DFT results

When tetragonal ordered TaIn₀.₅Al₀.₅ (space group I-4m2) (fixed Zr₂InAl cell) is calculated with r2SCAN, the basal-plane ρλ is 21.20 10⁻¹⁶ Ω m² and the ρλ figure of merit for c-axis transport is 7.589 10⁻¹⁶ Ω m².

Experimentally, SrIn2O4 (Pnma) has an optical gap of 3.8 eV (from a Tauc plot, at an unstated temperature, by diffuse reflectance, on a powder). When SrIn2O4 (space group Pnma) is calculated with HSE06, the theoretical smallest valence-to-conduction band gap at the same k-point is 3.535 eV.

When hexagonal SrAgBi (space group P6₃mc) is calculated with r2SCAN, the minimum optical phonon frequency ω_min at the Γ point (imaginary modes negative) is 24.34 cm^-1.

When hexagonal SrAuSi (space group P-6m2) is calculated with HSE06, the volume per atom is 24.6 Å³/atom.